MoHf2N3 (#187) | SG4 | density of states N(E) averaged over approximately EF ± 0.4 eV: 0.537 states/eV per atom
Cu3Nb4 (#65), Mo incorporated on the Nb sublattice (15-fold site), 1-in-16 replacement | r²SCAN+D3(BJ)-ATM+SOC (remark: doubtful: it includes the strain energy of another functional's geometry) | substitutional energy: 0.5 eV
Ti4Zr3HfN4 (#6), neutral vacant N site (next to 4 Ti and 2 Zr), 24-atom simulation cell, with respect to the elemental phases | PBEsol | energy of formation: 4.6 eV
Mo2FeCsO8 (#147), neutral Fe-on-Mo antisite, 36-atom simulation cell, with respect to the elemental phases | r2SCAN (remark: not the ground state) | energy of formation: 5.6 eV
In4AuIrSr2 (#38), (010) face, 4.5 Å thin film | r2SCAN | surface energy per unit area: 0.9 J m⁻²
PdSnSe3 (P21/m), sheet, 1 layer | LDA (VWN) | theoretical E_gap: 0.0 eV
SnCdAg2S2Se2 (#42) | HISS | theoretical largest energy gap near the Fermi level: 1.421 eV | theoretical occupied-unoccupied gap: 1.421 eV
NiRbC2N2Br (#139), neutral vacant Ni site (next to 4 N), supercell size: 28 atoms | r2SCAN (remark: doubtful) | mean outward displacement of first-shell atoms from the defect site: -0.001 Å | maximum host-atom displacement Δr_max: 0.617 Å
CaMg5Se6 (C2/m), neutral Mg vacancy (site 2 of 3), 36-atom cell | r2SCAN | mean outward displacement of first-shell atoms from the defect site: 0.094 Å | maximum host-atom displacement Δr_max: 0.107 Å
Cu2MgSiS4 (#31) | r2SCAN | lattice parameter a: 7.543 Å | lattice parameter b: 6.406 Å | lattice constant c: 6.170 Å; vs experimental value: a = 7.563, b = 6.448, c = 6.179 Å (single crystal, single-crystal X-ray diffraction, on the paper's own axes)
Li2CdSiTe4 (I-42m) | LDA | bulk modulus B: 33 GPa
BaIr2Sn2, (010) film, about 12 Å thick (on the ordered crystal's own axes) | PBEsol | electron work function: 3.8 eV
Ni4Cr (#87) | MACE-MPA-0 (machine-learned potential) (remark: without LO-TO splitting) | maximum zone-center phonon frequency (no LO-TO splitting): 247 1/cm
InSnBr3 (R-3), (0001) surface, 14.2 Å film | HLE17 | conduction band minimum below the vacuum level: 3.2 eV
AcKCl4 (#123), neutral H interstitial, supercell size: 24 atoms | HSE06 (remark: doubtful: differences from other cells or methods may come from unequal k-meshes, smearings or other settings) | maximum local spin moment: 0.376 μ_B
Ru2SmSi2 (#139) | PBEsol+U | density of states N(E) averaged over approximately EF ± 0.2 eV: 0.824 states/eV per atom | spin polarisation of the electronic states near the Fermi level: 37.34 % | maximum local spin moment: 5.145 μ_B
Ga2BaGe2 (#164), (10-11) face, 10.0 Å thin film | PBEsol (remark: doubtful) | electron work function: 3.5 eV
SnGa2MgN4 (#6), C incorporated on the N sublattice (next to 3 Ga and 1 Mg), 1-in-16 replacement | r2SCAN | net spin magnetic moment per cell: 1 μ_B | maximum local spin moment: 0.510 μ_B
Al4AsP3 (#221) | PBEsol | largest normal-mode wavenumber at the simulation cell's Brillouin-zone center: 301.4 1/cm | mixing energy relative to AlAs and AlP in the Fm-3m structure: 14.59 meV/atom
AgBa2LiP2 (#187) | WC | hole effective mass (harmonic mean over directions): 0.138 m_e
CrHf2N3 (#71), (001) face, 18.4 Å thin film | HSE06 | density of states N(E) averaged over approximately EF ± 0.2 eV: 0.182 states/eV per atom | spin polarisation of the electronic states near the Fermi level: 11.95 % | maximum local spin moment: 2.942 μ_B
InK4Cl5 (#87) | PET-OMAD-S (machine-learned potential) | average volume per atom: 31 Å3/atom
Ga2Zn2Au5 (#12) | MACE-MPA-0 (machine-learned potential) | bulk modulus B: 80 GPa
CoTa (#194), (10-10) face, 4.3 Å thin film | PBEsol+SOC | density of states N(E) averaged over approximately EF ± 0.2 eV: 1.434 states/eV per atom | maximum local spin moment: 0.932 μ_B | magnitude of the largest atomic orbital magnetic moment: 0.083 μ_B